Calculated properties

Calculations on Ho2NiPt6 (space group R-3m, No. 166) with r²SCAN (remark: 4f levels left out) yield a theoretical band gap of 0.0 eV. Experimentally, CuWO4 (P-1) has a band gap of 2.3 eV (triclinic, wolframite-related, 300 K, optical absorption). Calculations on triclinic copper tungstate (space group P-1, No. 2) with r2SCANh yield a band gap by r2SCANh of 2.73 eV and an excess of the least direct gap over the band gap by r2SCANh of 0.06 eV. When Ga2O3 (R-3c) is measured, the bulk modulus is 220 GPa (powder, synchrotron X-ray diffraction in a diamond-anvil cell). With r2SCAN+rVV10, we obtain for α-gallium oxide a bulk modulus of 240 GPa. Calculations on Rb3AsTe3 (space group P-1, No. 2) with r2SCAN+rVV10 yield a density of 4.17 g/cm³, an energy above competing phases of 41 meV/atom and a cohesive energy of 2.72 eV/atom. Calculations on YCrO4 (space group I41/a) with r2SCAN+U (remark: the magnetic order is undecided) yield a net moment of 0.0 μB/atom. With r²SCAN, we obtain for barium metatantalate (space group Fm-3m, No. 225) a net moment of 0.0 μB/atom. With r²SCAN, we obtain for copper aluminum disulfide (space group P6_3mc, No. 186) a net moment of 0.0 μB/atom. Calculations on Cs2Hg3Te4 (space group P4_2/mcm, No. 132) (non-spin-polarized) with r2SCAN+rVV10 yield a volume of 37 Å³/atom. Calculations on TlFeSe2 (space group P3m1) with r²SCAN yield an energy of formation of -0.3 eV/atom. Calculations on strontium tantalum oxynitride (space group P-1, No. 2) with HSE yield a net moment of 0.0 μB/atom. Calculations on SrLaMnO4 (space group I4mm, No. 107) with HSE yield a band gap by HSE06 of 0.11 eV. With r2SCAN+rVV10, we obtain for WNBr3 (space group Cmc2_1, No. 36) a shear modulus of 7 GPa and a Young's modulus of 17 GPa. Calculations on Ba2YCo3O8 (space group P4/mmm, No. 123) with r²SCAN yield a density of 6.33 g/cm³. Calculations on La13Rh4Sb9Te4 (space group R3) with GGA-PBEsol yield a density of 6.94 g/cm³ and a states at Fermi level of 0.19 per eV per atom. Calculations on BaGeN2 (space group Cmce, No. 64) with HSE yield a theoretical band gap of 3.5 eV. Calculations on CaEuBeO3 (space group C2/m, No. 12) with r²SCAN (remark: the magnetic order is undecided) yield a net moment of 1.2 μB/atom. Calculations on V2AlB2 (space group Cmmm, No. 65) with r²SCAN yield a density of 4.88 g/cm³, a cohesive energy of 5.72 eV/atom and a states at Fermi level of 0.30 per eV per atom. Calculations on YPt2Al2 (space group P4/nmm, No. 129) with r²SCAN yield a density of 9.74 g/cm³, a cohesive energy of 5.74 eV/atom and a states at Fermi level of 0.57 per eV per atom. With PBEsol+DMFT at 600 K, we obtain for Na2FeN2 (space group Ibam, No. 72) (double counting: following, kelvin: 600) a magnetic ions' share of the states at the poorer edge of the gap by DMFT, taken as 0 if there is no gap or a wide band sets it of 0.0 % and a mean lasting moment of the Fe atoms by DMFT of 1.2 μB. With r²SCAN, we obtain for RbSn2Cl5 (space group I4/mcm, No. 140) a theoretical band gap of 3.3 eV. Experiment gives BaAl2O4 (P63) a density of 3.99 g/cm³. With r²SCAN, we obtain for paraelectric barium aluminate a density of 4.06 g/cm³, an energy above competing phases of -20 meV/atom and a cohesive energy of 6.26 eV/atom. Calculations on HgZr5Se4 (space group R3m, No. 160) with r²SCAN yield a shear modulus of 61 GPa and a Young's modulus of 155 GPa. Calculations on silver tantalate (space group Cmcm, No. 63) with DD-r2SCANH with spin-orbit coupling yield a theoretical band gap of 3.9 eV. Calculations on LaMg2Hg (space group Fm-3m) with r²SCAN yield a volume of 24 Å³/atom. With an optimally tuned hybrid with spin-orbit coupling, we obtain for LiYTe2 (space group Fd-3m, No. 227) a theoretical band gap of 1.8 eV. With r2SCAN+rVV10, we obtain for LuBi2O4I (space group P4/mmm) a bulk modulus of 80 GPa. With r2SCAN+U, we obtain for Rb2CrVF6 (space group P4/mmm, No. 123) a net moment of 0.0 μB/atom. With r²SCAN, we obtain for EuCo2Si2 (space group I4/mmm, No. 139) a net moment of 1.4 μB/atom. With HSE, we obtain for Rb2KTlF6 (space group Fm-3m, No. 225) a net moment of 0.0 μB/atom. With r²SCAN, we obtain for Co2ZnIn5 (space group Pnnm, No. 58) an energy of formation of 0.0 eV/atom. With r2SCAN+U, we obtain for Ca5Fe3O12 (space group P-1, No. 2) a largest atomic moment of 3.44 μB and a magnetisation of 0.51 T. Calculations on Cu3Hg(OH)6Cl2 (space group R-3m, No. 166) with r²SCAN yield a volume of 11 Å³/atom.